First-principles data

Crystal & Space group & Case & Theory & Remark & Result & measured \\
\hline
Fe$_3$Co & Immm & (010) surface, film thickness 7.9 Å & EAM (force field) & - & surface formation energy 1.6 J/m² & - \\
WMo$_2$VS$_8$ & Pmm2 & - & LDA & doubtful: it includes the strain energy of another functional's geometry & ΔH$_f$ -1.1 eV atom⁻¹ & - \\
A-type Y$_2$O$_3$ & P-3m1 & - & HSE06@PBE & - & calculated direct band gap 6.132 eV & Y2O3 (bixbyite, Ia-3): band gap = 5.5 eV \\
AgY & Pm-3m & (110) surface, film thickness 15.2 Å & PBEsol & - & surface formation energy 1.1 J/m² & - \\
Ba$_3$MgZn$_2$B$_3$O$_9$F$_3$ & R3 & - & rSCAN & doubtful: it includes the strain energy of another functional's geometry & mixing energy relative to BaZnBO$_3$F and BaMgBO$_3$F in the P-6 structure -1.234 meV atom⁻¹ & - \\
1T-TiSe2 & P-3m1 & sheet, 1 layer & optB86b-vdW & - & near-Fermi-level density of states (DOS, window half-width ≈ 0.2 eV) 0.306 states/eV per atom & - \\
PdNiGe & P4/nmm & (100) surface, film thickness 7.3 Å & PBE & - & surface formation energy 1.4 J/m² & - \\
4H-SiC & - & (10-10) surface, 8.0 Å film with H-terminated surfaces & PBE & - & ionization potential 5.0 eV & - \\
Si & I41/amd & neutral O interstitial, under +1% of biaxial strain in the (001) plane, 32-atom cell, from the pure elements & r²SCAN & doubtful: it includes the strain energy of another functional's geometry & formation energy -2.8 eV & - \\
ordered Zr$_{0.5}$Ti$_{0.5}$Si & Pmn2$_1$ & neutral Vac$_\text{Ti}$ center, 32 atoms per supercell, pure elements as reference & r²SCAN & doubtful: it includes the strain energy of another functional's geometry & formation energy 3.4 eV & - \\
NbMoSi3C5 & Cm & - & r2SCAN+rVV10 & - & calculated band gap 0.0 eV & - \\
Ge2Si7C3 & Cm & As substituting for Ge (4-fold site), 1 in 6 & LDA & doubtful: it includes the strain energy of another functional's geometry & substitution energy 0.1 eV & - \\